Calculated properties

formula  space group  system  functional  remark  result  measured
ScZrRh2  P4/mmm  -  HISS+SOC  -  computed Eg 0.0 eV  -
Mo2GeSi3  P4/nmm  -  PET-OMAD-S (machine-learned potential)  -  atomic volume 14 Å3/atom  -
Ti2ZrVGe2  P-4m2  -1.5% biaxial strain in the (001) plane  DFT-LDA  -  mean density of states in a window of roughly ±0.2 eV centred on EF 0.805 states/eV per atom  -
Pb4SnSTe4  R-3m  +2% biaxial strain in the (10-10) plane  HSE06 hybrid DFT  -  unit cell dimension a 4.471 Å; cell length c 56.30 Å; crystallographic density Dx 7.482 g/cm³; average nearest-neighbor distance 3.154 Å; shortest S–X distance (X in the first shell) 3.010 Å; maximum first-shell bond length around sulfur 3.091 Å  -
CuInSSe  I212121  -1.5% uniaxial strain along [001]  B3PW91  -  computed Eg 1.3 eV  unstrained CuInSSe (I-42d): band gap = 1.25 eV (powder, diffuse reflectance)
In2Ga2AlAs5  I-4m2  +0.8% biaxial strain in the (001) plane  r2SCANh+SOC  -  atomic volume 25 Å3/atom  -
Zn3S2Se  R3m  +4.5% biaxial strain in the (0001) plane  PBEsol+U  -  strain-induced change in total energy 33.24 meV/atom; half-trace of the in-plane stress tensor (compression negative) 5.762 GPa  -
NiO  R-3m  -2% uniaxial strain along [1-100]  DFT (PBEsol)  -  unit cell dimension a 2.884 Å; cell length c 7.152 Å; crystallographic density Dx 7.131 g/cm³; average nearest-neighbor distance 2.048 Å; shortest Ni–X distance (X in the first shell) 2.048 Å; maximum first-shell bond length around nickel 2.061 Å  unstrained NiO (NaCl type, rhombohedrally distorted, R-3m): a = 4.18 Å; unstrained NiO (trigonal, R-3m): density = 6.79 g/cm³ (296 K, X-ray density)
GeSi3  Cc  -  GFN1-xTB (tight binding)  -  mean density of states in a window of roughly ±0.2 eV centred on EF 0.107 states/eV per atom  -
ScGe2GaSe5  P3m1  -  rVV10  without LO-TO splitting  top zone-centre optical mode 264 cm⁻¹  -
Si5C  P-6m2  -2% uniaxial strain along [1-100]  MEAM (force field)  without LO-TO splitting  top zone-centre optical mode 857 cm⁻¹  -
LaAgIn2  R3m  -  r2SCAN+SOC  -  computed Eg 0.0 eV  -
Bi2OTe2  Cmc21  -  DFT (PBEsol)  doubtful  directional harmonic mean hole mass ⟨1/mh*⟩⁻¹ 0.368 mₑ  -
BaMgS2O8  P-3m1  -  DFT (PBEsol)  -  polycrystalline shear modulus in the Voigt-Reuss-Hill approximation 37.95 GPa; VRH Young's modulus 96.06 GPa; stiffness matrix element C11 142.0 GPa; stiffness matrix element C12 60.34 GPa; stiffness matrix element C13 37.43 GPa  -
KIF2  P63/mmc  -  HSE06 hybrid DFT  -  formation energy per atom -1.9 eV atom⁻¹  -
Cu2GaAlSe4  I-4  on the lattice of Cu2GaAlS4  HSE06 hybrid DFT  -  computed smallest direct gap 2.552 eV  -
Ti2Zn2Sn  Cmmm  -  DFT (PBEsol)  without LO-TO splitting  top zone-centre optical mode 285 cm⁻¹  -
CdPb4S2Se3  Imm2  on the lattice of CdHg4S2Se3  HSE12s+SOC  doubtful: the gap is so narrow that the bands may be crossed or inverted  computed smallest direct gap 0.084 eV  -
HgZn3S3Te  R3m  -0.8% uniaxial strain along [1-100]  r2SCANh+SOC  doubtful: the gap is so narrow that the bands may be crossed or inverted  computed Eg 0.1 eV  -
Sr2TeI2  R-3m  -  DFT-LDA  -  formation energy per atom -1.9 eV atom⁻¹  -
CsRbAu2O4  Amm2  -  r2SCAN meta-GGA  -  atomic volume 23 Å3/atom  -
Be2Zn3CdS4Te2  P1  -  r2SCAN meta-GGA  -  formation energy per atom -0.8 eV atom⁻¹  -
TaNb5Fe2  I4/mmm  -  HSE06 hybrid DFT  -  net spin moment 0.2 Bohr magnetons per atom  -
NaLiTeO4  I-4  -  HSE06 hybrid DFT  -  crystallographic density Dx 3.177 g/cm³; average nearest-neighbor distance 1.915 Å; unit cell dimension a 5.342 Å; cell length c 8.114 Å; ⟨d⟩ from the Te site to its 4 NNs 1.811 Å  -
Cu2O  Pn-3m  +4.5% shear strain between [110] and [001]  rigid-ion Morse (force field)  without LO-TO splitting  top zone-centre optical mode 707 cm⁻¹  unstrained Cu2O (cuprite, Pn-3m): highest zone-centre phonon = 605 cm⁻¹ (single crystal, infrared reflectance with Kramers-Kronig transformation)
InGa3AsBi3  R3m  on the lattice of InGa3AsSb3  r2SCAN+SOC  -  mean density of states in a window of roughly ±0.2 eV centred on EF 0.073 states/eV per atom  -
HfWO4  I41md  -  DFT (PBEsol)  -  atomic volume 12 Å3/atom  -
BaAgGe  P4/nmm  -  WC  -  formation energy per atom -0.4 eV atom⁻¹  -
TaNbAs2  Pc  -  PBEsol+DMFT  -  computed Eg 0.0 eV  -
Ba2MgAl7  P-4m2  on the lattice of Ba2ZnAl7  DFT (PBEsol)  -  phonon contribution to the basal-plane electrical resistivity at 300 K 17.65 μΩ·cm; phonon-limited resistivity along the c axis at 300 K 70.80 μΩ·cm; electron-phonon coupling constant λ 0.254; average distance an electron travels between collisions at 300 K 13.68 nm  -
ottemannite Sn2S3  Pnma  -1% biaxial strain in the (001) plane  r2SCAN+rVV10  without LO-TO splitting  top zone-centre optical mode 325 cm⁻¹  -
Co3In2Ge2  Immm  -  PET-OMat-S (machine-learned potential)  -  atomic volume 16 Å3/atom  -